At the SCAN level, vacancy-ordered double perovskite Cs$_2$TiBr$_6$ (fixed Cs$_2$ZrBr$_6$ cell) shows a calculated minimum direct band gap of 1.891 eV.

At the HSE06 level, monoclinic CaSe$_2$ [C2/c] shows a density of 4.208 g/cm3, an avg. NN distance r$_{NN}$ of 2.615 Å, a cell parameter a of 9.435 Å, a lattice parameter b of 4.545 Å, a lattice parameter c of 8.464 Å and a cell angle beta (conventional cell) of 120.6 deg.

At the LDA (VWN)+SOC level, hexagonal Mg$_2$Sn [P6$_3$/mmc] (fixed Mg$_2$Ga cell) (remark: doubtful) shows a density of states within about 0.2 eV of the Fermi energy of 0.372 states/eV per atom.

According to PBEsol, tetragonal CaCuMgSi$_2$ [I$\bar{4}$m2] has a density of states within about 0.2 eV of the Fermi energy of 0.201 states/eV per atom, a G$_{Hill}$ of 51.07 GPa, a Hill-averaged Young's modulus of 124.7 GPa, an elastic modulus C$_{11}$ of 127.6 GPa, an elastic modulus C$_{12}$ of 44.19 GPa and an elastic modulus C$_{13}$ of 40.35 GPa.

At the r2SCAN level, tetragonal LaIr$_2$B$_2$C [I4/mmm] shows a ρλ along the c-axis of 17.59 10⁻¹⁶ Ω m².

According to r2SCAN, cubic ScRhNiCd [F$\bar{4}$3m] has a calculated energy band gap of 0.00 eV.

At the SevenNet-0 (machine-learned potential) level, trigonal NaScSe$_2$ [P$\bar{3}$m1] shows a volume of 23.6 Å³/atom.

At the PBEsol level, monoclinic Tl$_3$InP$_2$Sb$_2$ [C2] (fixed Tl$_3$InP$_2$Bi$_2$ cell) (remark: without LO-TO splitting) shows a highest Γ-point phonon frequency of 276 cm-1.

At the BEEF-vdW level, cubic RuIr$_7$ [Fm$\bar{3}$m] shows a calculated energy band gap of 0.00 eV.

At the PBEsol level, tetragonal Li$_5$PSe [P4/mmm] shows an elastic modulus C$_{33}$ of 67.78 GPa, an elastic modulus C$_{44}$ of 47.97 GPa, a Poisson's ratio (Hill) of 0.160, a polycrystalline P-wave velocity of 6.132 km s⁻¹, a v$_t$ (polycrystal) of 3.900 km s⁻¹ and a Debye temperature (elastic) of 519.1 K.

At the PET-OMat-S (machine-learned potential) level, CaPb2SnTe4 [P2/m] (+2.4% uniaxial strain along [001], other dimensions held) shows a total energy per atom referenced to zero strain of 3.852 meV atom⁻¹ and a σ (uniaxial, tension positive) of 1.453 GPa.

According to HSE06, trigonal B$_4$N$_2$PAs [P3m1] (at a pressure of 6 GPa) (remark: without LO-TO splitting) has a highest Γ-point phonon frequency of 1082 cm-1.

According to HSE06, monoclinic Sc$_4$TiO$_8$ [C2/m] (-0.75% (010) biaxial strain) has a calculated minimum direct band gap of 4.646 eV, a total energy per atom referenced to zero strain of 1.165 meV atom⁻¹ and an average in-plane stress (tensile positive) of -2.078 GPa.

At the evGW0@r2SCAN level, PdTeO3 [P21/m] (+0.5% biaxial strain in the (001) plane) shows a calculated energy band gap of 2.04 eV.

According to r2SCAN, trigonal TaNi$_2$As$_2$ [P$\bar{3}$m1] has a ρλ along the c-axis of 14.56 10⁻¹⁶ Ω m².

At the r2SCAN+SOC level, triclinic KLaIn$_2$I$_5$Cl [P1] shows a calculated minimum direct band gap of 2.736 eV.

At the r2SCAN level, cubic Sc$_3$NiAl$_4$ [Im$\bar{3}$m] (remark: doubtful: it includes the strain energy of another functional's geometry) shows an E$_{mix}$ (ref. ScAl and NiAl, both Pm$\bar{3}$m) of 198.4 meV atom⁻¹.

According to r2SCAN, monoclinic Pd$_3$PtGe$_4$ [Pm] has an avg. distance from Pt to its 10 NNs of 2.742 Å and an avg. distance from Pd to its 10 NNs of 2.743 Å.

At the PBEsol level, Pt2B [Fm-3m] shows a density of states within about 0.2 eV of the Fermi energy of 0.241 states/eV per atom, a ⟨v$_F$⟩ of 11.40 10⁵ m/s, a directionally averaged bare plasma frequency of 8.036 eV, a ρ × λ (directional average) of 8.768 10⁻¹⁶ Ω m² and an energy relative to the Pnnm phase of 24.68 meV atom⁻¹.

According to PBEsol, orthorhombic VAg [Pmma] (remark: without LO-TO splitting) has a highest Γ-point phonon frequency of 228 cm-1.

At the PET-OMAD-S (machine-learned potential) level, trigonal Cd$_4$Cu$_4$S$_7$Se [P3m1] shows a G$_{Hill}$ of 14.00 GPa, a Hill-averaged Young's modulus of 39.31 GPa, an elastic modulus C$_{11}$ of 84.73 GPa, an elastic modulus C$_{12}$ of 58.75 GPa, an elastic modulus C$_{13}$ of 53.58 GPa and an elastic modulus C$_{33}$ of 116.7 GPa.

According to HSE06, rhombohedral CdZn$_4$SeTe$_4$ [R3m] ((10$\bar{1}$0) biaxial strain, ε$_∥$ = +2.4%, ε$_⊥$ = 0) has a min. optical phonon freq. at Γ (imag. as negative) of 28.89 cm-1.

According to PBEsol, HP3-SiS$_2$ has a volume of 21.7 Å³/atom. When it is measured, the volume is 21.34 Å³/atom (diffraction).

According to r2SCAN, tetragonal ZrTaRu$_2$ [P4/mmm] has a cell parameter a of 3.153 Å, a lattice parameter c of 6.645 Å, a density of 11.92 g/cm3 and an avg. NN distance r$_{NN}$ of 2.750 Å.

According to PBEsol, monoclinic Li$_2$YAlSe$_2$S$_2$ [C2] has a K$_0$ of 36 GPa.

At the HISS level, orthorhombic Ti$_4$ZnCoN$_2$ [Amm2] (+2.4% (010) biaxial strain) shows a volume of 12.2 Å³/atom.

At the HSE06 level, cubic Ca$_3$GaO [Pm$\bar{3}$m] shows a calculated energy band gap of 0.00 eV.

According to r2SCAN+D4, rock-salt SrO [Fm$\bar{3}$m] (ε_[111] = -0.8%, uniaxial) has an ε$_s$ of 16.6. Experiment gives unstrained SrO (Fm-3m) a static permittivity of 13.3 (273 K, at 2 MHz).

At the r2SCAN level, monoclinic Cs$_3$RbPb$_4$I$_{12}$ [Pm] shows a G$_{Hill}$ of 6.30 GPa, a Hill-averaged Young's modulus of 16.24 GPa, a highest Γ-point phonon frequency of the simulation cell of 116.2 cm-1, an E$_{mix}$ (ref. CsPbI$_3$ and RbPbI$_3$, both Pnma) of -0.098 meV atom⁻¹, a Poisson's ratio (Hill) of 0.290 and a polycrystalline P-wave velocity of 2.039 km s⁻¹.

According to PBEsol+SOC, tetragonal Ti$_3$Mn$_2$Fe [P4/mmm] has a density of states within about 0.2 eV of the Fermi energy of 0.840 states/eV per atom, a largest local spin magnetic moment μ$_{spin}$ of 0.717 μB and a maximum magnitude of the site-projected orbital moment of 0.011 μB.

According to PBEsol, H-phase Ti$_2$AlN has a density of states within about 0.2 eV of the Fermi energy of 0.456 states/eV per atom.

According to PET-MAD-S 1.6 (machine-learned potential), CdZnSe2 [Pmn21] has a volume of 25.6 Å³/atom.